LaCoGe3 (I4mm), +2% biaxial strain in the (001) plane | DFT-PBEsol | mean atomic volume: 19 Å3/atom [lab value: unstrained LaCoGe3 (I4mm): volume 18.67 Å³/atom (diffraction)]
Tl₄HClBr₂ (P2/m), on the lattice of Cs4HClBr2 | DFT-PBEsol (remark: doubtful) | m_e*: 0.63 m_0
Mn₅PtPdNi₃ intermetallic (Amm2) | PET-OMat-S (machine-learned potential) | lowest ω_opt(Γ) (< 0 if imaginary): 71.13 cm⁻¹
In₆AlAs₆P (R3m) | PET-MAD-S 1.6 (machine-learned potential) | mean atomic volume: 27 Å3/atom
barium strontium telluride Ba₄SrTe₅ (R3̄m) | DFT-r2SCAN | hole effective mass (harmonic mean over directions): 0.423 m_0
ruthenium nickel aluminum carbide RuNi₂AlC (P4/mmm) | DFT-PBEsol | C33: 542.9 GPa | C44: 85.73 GPa | Voigt-Reuss-Hill Poisson ratio ν_VRH: 0.313 | longitudinal wave velocity of the polycrystalline aggregate: 7.024 km/s | polycrystalline transverse sound velocity: 3.667 km/s | Debye temperature derived from elastic moduli: 547.4 K
Zr₃Ga₄ intermetallic (Immm) | SOGGA11 | mean atomic volume: 20 Å3/atom
CO₂ (P4₂/mnm), at 0.5 GPa | r2SCAN+D3(BJ) (remark: doubtful) | hole effective mass (harmonic mean over directions): 2.980 m_0
hafnium titanium silicide Hf₂Ti₂Si₃ (C2/m) | DFT-r2SCAN | formation energy from the elements: -0.6 eV atom⁻¹
platinum nickel silicide Pt₂Ni₃Si₄ (P3m1) | AM05 | average DOS within approximately ±0.2 eV of the Fermi level: 0.483 states/eV per atom
calcium lead chloride Ca₂PbCl₆ (P3̄1c) | DFT-r2SCAN (remark: doubtful: it includes the strain energy of another functional's geometry) | formation energy from the elements: -2.2 eV atom⁻¹
C24H18N6 (P-1), at 1 GPa | Hartree-Fock | theoretical minimum direct energy gap: 5.315 eV
SnSi₃C₂Ge₂ (P4̄m2) | DFT-PBEsol | formation energy from the elements: 0.1 eV atom⁻¹
strontium oxide SrO₂ (Pnma), +1.5% biaxial strain in the (010) plane | DFT (LDA) | theoretical band gap E_g: 2.3 eV
BaZrGeO5 (C2/c) | r2SCAN+rVV10 | theoretical band gap E_g: 4.2 eV
strontium bismuth oxide Sr₄Bi₂O (I4mm) | PBEsol+D3 | theoretical minimum direct energy gap: 1.045 eV